Formula	Space group	Case	Theory	Remark	Result	measured
Ce2BaO4	No. 62	-	r2SCAN+rVV10	-	D_calc 6.69 g cm⁻³; E_hull (compound itself excluded from the hull) -46 meV/atom; cohesive energy 6.66 eV atom⁻¹; electronic DOS g(E_F) 0.08 per eV per atom	-
Sn2La3O	No. 62	-	DFT-r2SCAN	-	shear modulus μ 26 GPa; Young modulus 66 GPa	-
AlCdCuS3	No. 8	potassium dopant on an aluminum site (KAl)	r2SCAN, against HSE06's band edges	-	defect emission peak energy 1.01 eV; classical capture barrier 2.13 eV	-
ZnPt6Sb	No. 225	(111) surface	DFT-PBEsol	-	specific surface energy 1.49 J m-2	-
Nb4As3	Cmcm	(010) surface	RPBE	-	E_ad of H using RPBE -0.33 eV	-
Ta4Mo3Ir	Pmmm	-	DFT-r2SCAN	-	D_calc 15.17 g cm⁻³; E_hull (compound itself excluded from the hull) 16 meV/atom; cohesive energy 7.34 eV atom⁻¹; electronic DOS g(E_F) 0.58 per eV per atom	-
ferroelectric perovskite cadmium titanate	No. 33	-	DFT-HSE06	-	theoretical minimum direct band gap 3.93 eV	CdTiO3 (Pnma): band gap = 2.8 eV (powder, diffuse reflectance)
VCrLaCaO6	No. 7	-	DFT-r2SCAN	-	D_calc 5.57 g cm⁻³; E_hull (compound itself excluded from the hull) 16 meV/atom; cohesive energy 6.21 eV atom⁻¹	-
AlFe2Tm	No. 194	(10-10) surface	DFT-r2SCAN	-	specific surface energy 1.71 J m-2	-
SrCu2Al3	P6/mmm	(0001) surface	DFT-r2SCAN	on the SrCu2 side of (0001), O next to Cu and Sr, H to Cu	energy of dissociatively adsorbed H2O with adjacent fragments, using the r²SCAN functional -1.76 eV	-
ZnMgSi2As4	No. 82	copper dopant on a zinc site (CuZn)	the study of a defect (r2SCAN, along one configuration coordinate)	-	defect emission linewidth (FWHM) at T = 300 K 0.18 eV	-
Sn4C2O12P2	No. 14	(10-2) surface	DFT-r2SCAN	-	specific surface energy 0.31 J m-2	-
ZnTb4Se3	No. 139	face: (0 0 1)	r2SCAN, with faces that a learned potential relaxed and DFT didn't	-	E_f (5 nm NP, from slabs relaxed by MLIP, not DFT) -1.467 eV atom⁻¹	-
PdCa3As2	No. 62	-	r2SCAN+rVV10	-	shear modulus μ 32 GPa; Young modulus 80 GPa	-
Pa3Ge	No. 221	-	DFT-r2SCAN	-	incompressibility 114 GPa	-
SbTeSe4	No. 10	compare: mixture	DFT-PBEsol	-	PBEsol equilibrium volume 26.09 Å3/atom; formation energy calculated with the PBEsol functional -0.088 eV atom⁻¹	-